Simulation summary

α-Zr, -3.6% biaxial strain parallel to (0001), zero out-of-plane strain
functional: PET-MAD-S 1.6 (machine-learned potential)
min. optical phonon freq. at Γ (imag. as negative): 77.63 cm-1

MgCdZnO$_3$ in #156, ε_[0001] = +4.5%, uniaxial
functional: PET-OMAD-S (machine-learned potential)
min. optical phonon freq. at Γ (imag. as negative): 59.78 cm-1

InGaSSe in P-6m2, -1% biaxial strain in the (0001) plane
functional: PET-MAD-S 1.6+D3(BJ) (machine-learned potential)
volume per atom: 24.7 Å³/atom

BaSrAsCl in #123
functional: BLYP
calculated band-gap energy: 0.00 eV

Hf$_4$S$_7$Se in #160
functional: DFT (PBE)
heat of formation: -1.54 eV atom⁻¹

Ni3Al4 in C2/m
functional: PBE+rVV10L
N(E) within ~0.2 eV of E$_F$: 0.497 states/eV per atom

CoAgAl$_2$ in #123, -1.2% equibiaxial strain in (001)
functional: DFT (PBEsol)
N(E) within ~0.2 eV of E$_F$: 0.359 states/eV per atom
mean magnitude of the group velocity on the Fermi surface: 6.294 10⁵ m/s
electron spin polarization in an energy window around E$_F$: 12.23 %
highest spin magnetic moment among all atomic sites: 0.479 μB
energy difference ΔE with respect to the unstrained lattice: 1.725 meV/atom
direction-averaged in-plane stress σ$_{ip}$ (positive for tension): -1.530 GPa

PtSn$_2$ in #157, with the lattice vectors of PtBi$_2$
functional: DFT (PBE)
average nearest-neighbor distance ⟨d$_{NN}$⟩: 2.767 angstrom
average Sn-site bond length (3 nearest neighbors): 2.789 angstrom

PtPdFe$_2$ in #99
functional: DFT (PBE)
magnetic moment per atom: 1.56 Bohr magnetons per atom

Pb2ZrTiO6 in P4mm
functional: DFT (PBE)
calculated minimum direct band gap: 2.801 eV

fcc Ca in #225, pressure: 4 GPa
functional: DFT (r2SCAN)
N(E) within ~0.2 eV of E$_F$: 1.054 states/eV per atom

Sn$_4$S$_3$Se in #44, ε_[100] = -2%, uniaxial
functional: DFT (LDA)
calculated minimum direct band gap: 0.302 eV
experimental value: SnS0.75Se0.25 (alloy, orthorhombic, Pnma): smallest direct gap = 1.2 eV (film, UV-Vis transmission)

hexagonal close-packed Ru, -1% equibiaxial strain in (0001)
functional: EAM (force field)
volume per atom: 13.4 Å³/atom
experimental value: unstrained Ru (P63/mmc): volume = 13.55 Å³/atom (diffraction)

CsKAgInCl$_6$ in #131
functional: PET-OMat-S (machine-learned potential)
bulk elastic modulus: 22 GPa

ZnSnS$_2$ in #99, pressure: 1 GPa
functional: hybrid DFT (HSE06)
calculated band-gap energy: 0.00 eV

Gd$_2$GeSi in #38
functional: PET-OMat-S (machine-learned potential)
min. optical phonon freq. at Γ (imag. as negative): 82.50 cm-1